Computed values

Q: What does r²SCAN+rVV10 give for a ruthenium adatom on silver (100) (remark: this method missed its lab check on metal adatoms)?
A: The adsorption energy from the free atom (negative if bound) is -3.028 eV.

Task: estimate the scalar-relativistic MP2 result for a free pair of neutral vanadium and indium atoms (zero of energy at infinitely separated atoms, lowest electronic state obtained) (remark: not checked against measurements).
Answer: interaction energy (1.3 Å apart) 44.30 eV, interaction energy (1.4 Å apart) 29.22 eV, interaction energy (1.5 Å apart) 20.13 eV, interaction energy (1.8 Å apart) 5.418 eV, interaction energy (2 Å apart) 1.811 eV and interaction energy (2.2 Å apart) 0.268 eV

Task: estimate the r²SCAN result for an O atom (bonded to 2 In and 1 Ga; 2.78 Å from the defect) at interstitial H (charge -1; as H on metal; nearest metals Ga at 1.8 Å, In at 1.8 Å, Zn at 2.5 Å, In at 2.8 Å and Ga at 2.8 Å) in amorphous In-Ga-Zn oxide (In:Ga:Zn = 4:2:3) (remark: not checked against measurements; a learned potential made the glass; usually not the lowest form at this charge; without the cell's charged background, about 0.2 eV higher per unit of positive charge; with the core hole its sign may differ).
Answer: initial-state O 1s binding-energy shift (relative to its element's mean in the defect-free film) -0.45 eV and initial-state O 1s binding-energy shift (relative to the same atom without the defect) -0.18 eV

Task: estimate the B2GP-PLYP-D3(BJ)//ωB97X-D3(BJ) result for GaF₃⁻ formation by DEA to GaF₃·THF with loss of THF in the gas phase (thf: tetrahydrofuran) (remark: not checked against measurements).
Answer: thermochemical threshold energy at 0 K -0.31 eV

Q: What does dielectric-dependent range-separated hybrid r²SCAN give for a single Sb atom adsorbed on a suspended 2H-WS₂ monolayer (remark: such values missed their lab check)?
A: The transition level above valence band (+1/0) is 0.88 eV, the transition level below conduction band (+1/0) is 2.05 eV and the transition level relative to the vacuum level (+1/0) is -5.55 eV.

Q: What does HSE06 give for interstitial O in HfO2 in Pca21 (charge +1, spin 1/2, about C1 symmetry, nucleus: O with 3 Hf at 2.04 to 2.17 Å, 2.43 Å from the atom with the most spin) (remark: this charge is never the stable one; the electron may be partly the host's own)?
A: The net p spin on the atom (in its PAW sphere) is 0.040 electrons.

Q: What does r²SCAN + spin-orbit coupling + Boltzmann transport with a constant mean free path give for tetragonal Pd₅TlAs in P4/mmm, no. 123 (relaxed using the r2SCAN functional) (remark: the same calculation in r2SCAN missed its lab check)?
A: The apparent carrier density from the size of the mean Hall coefficient at 295 K is 2.74 ×10²² cm⁻³ and the Hall mobility at 295 K per nm of mean free path is 0.672 cm²/(V s).

Task: estimate the r²SCAN+rVV10 with PBEsol's Born charges and ε∞ result for La/W co-substituted anatase TiO₂ with 2 La and 1 W on the Ti sublattice per 8 f.u. (lowest-energy configuration found, relaxed to zero stress, space group P1, parent anatase axes with a ≤ b, single domain at 0 K and constant strain) (remark: this method missed its lab check; the anatase cell is probably only metastable; the anatase cell is partly reconstructed).
Answer: mean static permittivity 28.0, static permittivity along a 41.7, static permittivity along b 26.1 and static permittivity along c 16.3

Task: estimate the r²SCAN+rVV10 result for the reaction O-H* + SiMe3(NHSiMe3) → O-SiMe2(NHSiMe3)* + CH4 (first ligand exchange) on amorphous SiO₂ with a surface OH density of 4.1 nm⁻² (calculated in a cell of 1.45 square nanometers) (remark: one patch of a glass that a learned potential made).
Answer: zero-point correction to the activation barrier (from the adsorbed state) -0.12 eV, zero-point correction to the transition-state energy (relative to the separated reactants) -0.08 eV, zero-point correction to the adsorption energy before reaction 0.04 eV and zero-point correction to the reaction energy (from the separated reactants to the separated products) -0.03 eV

Task: estimate the ωB97M-V//r²SCAN+rVV10 result for the etch reaction ZnCl2(s) + HNMe2(g) → ZnCl(NMe2)(g) + HCl(g) of bulk ZnCl2 in Pna21 (remark: only r2SCAN+rVV10 has a lab check's verdict).
Answer: overall reaction energy per atom removed 2.86 eV

Task: estimate the ωB97X-D3(BJ) result for the MoCl₃ + SiH₃Cl abstraction channel of the gas-phase MoCl₄ + SiH₃ reaction.
Answer: Mo-Cl distance (reacting bond in the first reactant) 2.22 Å, Mo-Cl Mayer bond order (reacting bond in the first reactant) 1.12 and Hirshfeld charge on the Mo in the first reactant 0.61 e

Q: What does HSE06 on r²SCAN geometries give for the P-4m2 phase of Si₃Ge with tin substituted for 6.25% of its germanium atoms (7.5×10²⁰ dopants per cm³) (ordered alloy phase, periodic dopants in the neutral charge state, undoped r2SCAN lattice vectors, spin-orbit effects omitted) (remark: not checked against measurements)?
A: The band velocity relative to the undoped band's (corrected for the array's band folding, conduction band, at the level that one electron per dopant would reach) is 1, the spectral weight kept by the unfolded band (conduction band, at the level that one electron per dopant would reach) is 99 %, the share of the band on Sn (conduction band, at the level that one electron per dopant would reach) is 1.8 % and the share of the band on the replaced atom before doping (conduction band, at the level that one electron per dopant would reach) is 1.7 %.

Task: estimate the HSE06 result for the P_O defect in cuprite Cu₂O (remark: not checked against measurements).
Answer: zero phonon line (electron capture at charge 0) 1.33 eV, relaxation energy (electron capture at charge 0) 0.18 eV, mean phonon energy (electron capture at charge 0) 31 meV, lower bound on the Huang Rhys factor (electron capture at charge 0) 5.9, classical barrier to nonradiative capture (electron capture at charge 0) 1.80 eV and emission peak if radiative (electron capture at charge 0) 1.15 eV

Task: estimate the HSE06 result for orthorhombic HfBi₂ in Pnnm, no. 58 (relaxed using the r2SCAN functional, c the shortest axis and b the longest) (remark: without dispersion, so weakly bound layers or chains may lie too far apart).
Answer: ballistic conductance per area (across the (001) plane) 0.106 ×10¹⁵ S/m², ballistic conductance per area (across the (100) plane) 0.0700 ×10¹⁵ S/m², ballistic conductance per area (across the (010) plane) 0.109 ×10¹⁵ S/m², ballistic conductance per area (across the (110) plane) 0.0822 ×10¹⁵ S/m², ballistic conductance per area (across the (101) plane) 0.102 ×10¹⁵ S/m² and ballistic conductance per area (across the (011) plane) 0.107 ×10¹⁵ S/m²

Q: What does rev-vdW-DF2 give for the reaction CH2C(CH)CH2* → CH2C(C)CH2* + H* on Mo/N-terminated β-Mo2N(001) (remark: this method missed its lab check; the program warned about an electronic state)?
A: The activation barrier from the adsorbed reactant is 0.19 eV.

Q: What does PBEsol on rescaled r²SCAN geometries give for cleavage on the (10-11) plane of hexagonal Si₃N₄ in P6₃/m, no. 176 (β-Si3N4-type structure, cut between atomic planes 0.26 Å apart, with N outermost on both sides) (remark: not checked against measurements; may depend on the slab's thickness)?
A: The relaxed work of separation (both faces together, in the 1×1 cell) is 5.79 J/m².

Task: estimate the ωB97X-D3(BJ) result for gaseous MoH(SiH3)Cp2.
Answer: dipole moment 3.59 D

Q: What does transition-state theory on r²SCAN+rVV10 give for bis(cyclopentadienyl)ruthenium adsorbed on a full inhibitor layer of butanethiol (bound by BuSH → C4H9S* + ½ H2; 5.6 per nm²) on clean (100) surface of TiN (cell footprint 1.78 nm²) (remark: not checked against measurements; the reference layer relaxed to a lower form; with estimated vibrations)?
A: The Arrhenius activation energy of molecular desorption (250 °C) is 0.34 eV, the log10 of the prefactor of molecular desorption in s⁻¹ (250 °C) is 16.3, the log10 of the rate constant of molecular desorption in s⁻¹ (150 °C) is 12.2 and the log10 of the rate constant of molecular desorption in s⁻¹ (250 °C) is 13.0.

Q: What does r²SCAN+rVV10 give for HfCl4 adsorbed on a full inhibitor layer of hexafluoroacetylacetone (enol) (bound by Hhfac → C5HO2F6* + ½ H2; 2.5 per nm²) on clean ruthenium (0001) surface (cell footprint 1.57 nm²)?
A: The shortest distance from the molecule's Hf to an inhibitor's F is 3.09 Å, the height of the precursor's Hf above the undisturbed layer's top heavy atom is 1.5 Å and the net Bader charge of the adsorbed molecule is 0.03 e.

Q: What does r²SCAN with HSE06 band edges give for the Zn_Al defect in luzonite Ga₀.₇₅Al₀.₂₅As in P-43m, no. 215 (ordered alloy) (remark: this method missed its lab check)?
A: The highest stable charge is 0.00 e and the lowest stable charge is -1 e.

Task: estimate the RPBE on r²SCAN geometries result for Hf on Al's site at the superlattice intrinsic stacking fault on (111) in cubic Al₃Sc in Pm-3m, no. 221 (R = 1/3[-1-12]) (remark: not checked against measurements).
Answer: segregation energy (on the site nearest the fault plane, negative if bound) -0.105 eV and segregation energy (on the lowest site near the fault, negative if bound) -0.195 eV

Q: What does r²SCAN+rVV10//rev-vdW-DF2 give for the F-transfer step from adsorbed BHF to the Ir(211) surface, BHF* → BH* + F* (remark: the same calculation in rev-vdW-DF2 missed its lab check)?
A: The activation barrier from the adsorbed reactant is 0.78 eV.

Task: estimate the r²SCAN result for the (112)[1-10] symmetric tilt GB of C11b MoSi₂ with an interstitial F solute (most stable solute configuration, Γ = 1/0.82 atoms/nm²).
Answer: shortest F-Si distance from the solute 1.74 Å, shortest F-Mo distance from the solute 2.13 Å, Bader charge of the F solute -0.92 e and Voronoi volume of the F solute 14.0 Å³

As measured, Pt3Bi2Se2 (I213) has a = 8.493 Å (powder X-ray diffraction).
Q: What does r²SCAN give for Pt3Bi2Se2 in I213?
A: The lattice constant a is 8.608 Å.